Task: estimate the r2SCAN result for cubic LaTiO3 (space group Pm-3m).
Answer: atomic volume 12.2 Å³/atom
Experimentally, LaTiO3 (Pm-3m) has a volume of 12.05 Å³/atom (diffraction).